DFT results

Crystal & Symmetry & Case & Theory & Remark & Total magnetic moment per atom [Bohr magnetons per atom] & observed \\
\hline
trigonal MoO8ReV & P3m1 & - & rev-vdW-DF2 & - & 0.18 & - \\
Cr6Ta7 & - & film with its surfaces parallel to the (10-11) planes, about 8 Å thick, with Co for the outermost Cr & DFT-r2SCAN & doubtful & 0.25 & - \\
tetragonal HfMn3Ta2 & P4/mmm & - & DFT-PBEsol & - & 0.04 & - \\
Co3Si2 & P-3m1 & (10-11) surface, 8.0 Å film & DFT-PBEsol & - & 0.20 & - \\
CoIn2 & - & film with its surfaces parallel to the (101) planes, about 8 Å thick, with Ir for the outermost Co & DFT-PBEsol & - & 0.10 & - \\
(100) orthorhombic CoGeNi surface & Pmc21 & 9.4 Å film & DFT-HSE06 & - & 0.68 & - \\
Ni4Al & Imma & (001) surface, 11.9 Å film & DFT-PBEsol & - & 0.17 & - \\
(001) tetragonal Al4Cr surface & I4/m & 10.3 Å film & DFT (LDA) & doubtful & 0.04 & - \\
(110) tetragonal CoFeMnPd surface & P4mm & 7.7 Å film & GAM & - & 2.21 & - \\
(110) tetragonal Cr2Rh3Zn surface & P4/mmm & 6.3 Å film & DFT-r2SCAN & - & 1.03 & - \\
CoRh4 & I4/m & - & DFT-PBEsol & - & 0.39 & - \\
tetragonal ErPd2Si2 & I4/mmm & - & DFT-r2SCAN & - & 0.57 & saturation moment per atom = 1.52 μB (single crystal, in a saturating field, along c, 1.8 K, vibrating-sample magnetometry at 120 kOe along the easy c axis) \\
(100) tetragonal Fe8Sn surface & I4/mmm & 11.3 Å film & DFT-HSE06 & - & 2.56 & - \\
monoclinic Mn2S6Ti & C2/m & 2D sheet, 1 layer & DFT-HSE06 & - & 0.67 & - \\
CaCu3SiGe3O12 & R-3 & - & GAM & - & 0.15 & - \\
KMnCl3 & P21/m & (010) surface, 7.8 Å film & DFT-PBEsol & not the ground state & 1.00 & - \\
FeCoPtNi & I-4m2 & - & MS-B86bl & - & 1.47 & Fe0.25Co0.25Ni0.25Pt0.25 (alloy, Fm-3m): saturation moment per atom = 1.456 μB (50 K, isothermal magnetization curve) \\
CoScZr2 & - & film with its surfaces parallel to the (100) planes, about 9 Å thick (on the ordered crystal's own axes), with Fe for the outermost Co & DFT-PBEsol & - & 0.14 & - \\
(100) tetragonal Ir2NpSi2 surface & P4/nmm & 4.1 Å film & DFT-PBEsol & not the ground state & 0.68 & - \\
Cu2MnRb2Te4 & - & film with its surfaces parallel to the (110) planes, about 8 Å thick (on the ordered crystal's own axes), with Se for the outermost Te & SOGGA & - & 0.33 & - \\
antifluorite Br6K2Re & Fm-3m & - & r²SCAN+SOC & not the ground state & 0.33 & - \\
tetragonal FeMg2Rh4Zr & P4/mmm & - & DFT-PBEsol & - & 0.53 & - \\
(10-11) hexagonal Co6Sn6Ti surface & P6/mmm & 8.0 Å film & DFT-PBEsol & doubtful & 0.10 & - \\
(11-20) hexagonal MnMoP2 surface & P63/mmc & 6.4 Å film & DFT-HSE06 & doubtful & 0.94 & - \\
tetragonal Cu2MnNi & P4/mmm & - & BEEF-vdW & - & 1.17 & - \\
(10-10) hexagonal GeMn3Sc2 surface & P63/mmc & 12.7 Å film & DFT-PBEsol & - & 0.22 & - \\
Ni6Sc2Si & - & film with its surfaces parallel to the (0001) planes, about 11 Å thick (on the ordered crystal's own axes), with Fe for the outermost Ni & HISS & - & 0.83 & - \\
orthorhombic IrO8RuSr4 & Cmmm & - & DFT-HSE06 & - & 0.21 & - \\
(100) tetragonal Co4Ga3Ta surface & I4/mmm & 6.1 Å film & r²SCAN+rVV10 & - & 0.34 & - \\
Nb2Cu3Al & P63/mmc & - & DFT-r2SCAN & - & 0.29 & - \\
(10-11) rhombohedral Al3Co2 surface & R-3m & 7.1 Å film & DFT-PBEsol & - & 0.26 & - \\
(11-20) trigonal Cr2SbTe6 surface & P-31m & 7.0 Å film & DFT-PBEsol & not the ground state & 0.36 & - \\